Simulation summary

Compound; Space group; Method; Result; experiment
beryllium hydride; I-43m; r2SCAN; volume 10.1 Å³/atom; BeH2 (Ibam): volume 8.09 Å³/atom (diffraction)
barium disulfide; C2/c; r2SCAN+rVV10; "shear modulus 14 GPa; Young's modulus 38 GPa"; -
Ba2RhO4; I4/mmm; r2SCAN; energy of formation -2.15 eV/atom; -
Na2Li2Si3O8; I-4; r2SCAN; electronic permittivity by r2SCAN 2.45; -